Computed values

PBE+D4 gives the (112̄0) face of WZ InP (8.4 Å slab) a calculated energy gap of 1.51 eV. As measured, InP (P63mc) has a band gap of 1.42 eV (nanostructure, 300 K, photoluminescence).
revPBE predicts that the (001) surface of tetragonal WSi2 (I4/mmm) (3.9 Å film) has a calculated energy gap of 0.00 eV. When WSi2 (hexagonal, P6222) is measured, the band gap is 0.4 eV (film, thermal gap from intrinsic region above 800 K, metastable phase, sheet resistivity vs temperature).
revPBE gives the (110) face of RuNiGe₂ (P4/mmm, No. 123) (4.3 Å slab) a calculated energy gap of 0.00 eV.
LDA gives an isolated sheet of MgCdI₃Cl a calculated energy gap of 2.24 eV.
revPBE predicts that the (001) face of TiGeSi (C2/c, No. 15) (8.6 Å slab) has a calculated energy gap of 0.00 eV.
HSE06 gives MgGeO₃ ilmenite a calculated energy gap of 6.13 eV. When MgGeO3 (Pbca) is measured, the optical gap is 5.68 eV (polycrystal, 295 K, diffuse reflectance).
PBE+D3 predicts that the (110) surface of chalcopyrite CuInSe2 (I-42d) (8.2 Å film) has a calculated energy gap of 0.70 eV. As measured, bulk CuInSe2 (I-42d) has a band gap of 1.04 eV (298 K).
r2SCAN gives the (010) face of NiAg₂Cu₂Al₅ (Cm, No. 8) (4.1 Å slab) a calculated energy gap of 0.00 eV.